r²SCAN+rVV10 predicts that orthorhombic LaCrOS$_{2}$ [Pnma] has an E$_{form}$ of -2.33 eV per atom.
DD-RSH-CAM with spin-orbit coupling gives orthorhombic CdZn$_{4}$TeSe$_{4}$ [Imm2] a calculated energy band gap of 1.87 eV.
DFT (r2SCAN) predicts that triclinic TlAg$_{23}$S$_{8}$F$_{8}$ (101) [P1] has a surface energy σ of 0.32 J/m².
hybrid DFT (HSE06) gives Nd2O3 [P-3m1] (remark: 4f levels left out) a calculated energy band gap of 5.26 eV. When it is measured, the band gap is 4.8 eV (optical spectra).
DFT (r2SCAN) predicts that triclinic Hf$_{11}$N$_{12}$ [P$\bar{1}$] has an E$_{form}$ of -1.94 eV per atom.
HSE06, as a correction to r²SCAN+rVV10 predicts that monoclinic GdV$_{3}$O$_{9}$ (10$\bar{1}$) [C2/c] (remark: a learned potential puts a cut that couldn't be used 0.07 J/m² lower) has an ionisation energy calculated with HSE06 of 9.83 eV and a HSE06 electron affinity of the most stable surface of 5.59 eV.
DFT (r2SCAN) predicts that B2 NiGa [Pm-3m] has a theoretical density of 8.95 g cm⁻³, an energy relative to the most stable decomposition products of 45 meV/atom, a cohesive energy per atom of 4.09 eV per atom and a density of states at the Fermi level of 0.40 per eV per atom.
r²SCAN+rVV10 predicts that monoclinic Sr$_{2}$Mg$_{13}$Zn$_{4}$ [C2/m] has a volume of 22.6 Å3/atom.
DFT (r2SCAN) gives the C$_{i}$ defect in monoclinic Co$_{5}$Ga [C2/m] a single-atom carbon binding energy in the host of -1.09 eV, a partial atomic volume of a single added C atom of 2.8 Å³ and a change in total magnetic moment of the cell on adding one C atom of -2.87 μB.
DFT (r2SCAN) gives cubic AlSi$_{31}$C$_{32}$ [P$\bar{4}$3m] (no spin) a volume of 10.4 Å3/atom.
DFT (r2SCAN) predicts that tetragonal KNaLaTaO$_{5}$ [P4/nmm] has an E$_{form}$ of -3.00 eV per atom.
HSE06, as a correction to r²SCAN+rVV10 predicts that Aurivillius-phase strontium bismuth tantalate (100) [Cmc2$_{1}$] has an ionisation energy calculated with HSE06 of 8.57 eV and an E$_{vac}$ − E$_{C}$ (HSE06) of 4.82 eV. In experiments on SrBi2Ta2O9 (Cmc21), the electron affinity is 3.4 eV (film, XPS).
DFT (r2SCAN) predicts that the (103) surface of CaNi2Si2 [I4/mmm] (no spin) has a vacuum work function of 3.84 eV.
DFT (r2SCAN) gives cubic perovskite BaNbO$_{3}$ [Pm$\bar{3}$m] an E$_{form}$ of -3.12 eV per atom.
r²SCAN+U gives monoclinic Sr$_{2}$GdMoO$_{6}$ [P2$_{1}$/c] a volume of 14.2 Å3/atom.
DFT (r2SCAN) predicts that monoclinic ZrTi$_{5}$C$_{6}$ [C2/m] has a theoretical density of 5.23 g cm⁻³, an energy relative to the most stable decomposition products of 45 meV/atom, a cohesive energy per atom of 7.17 eV per atom and a density of states at the Fermi level of 0.13 per eV per atom.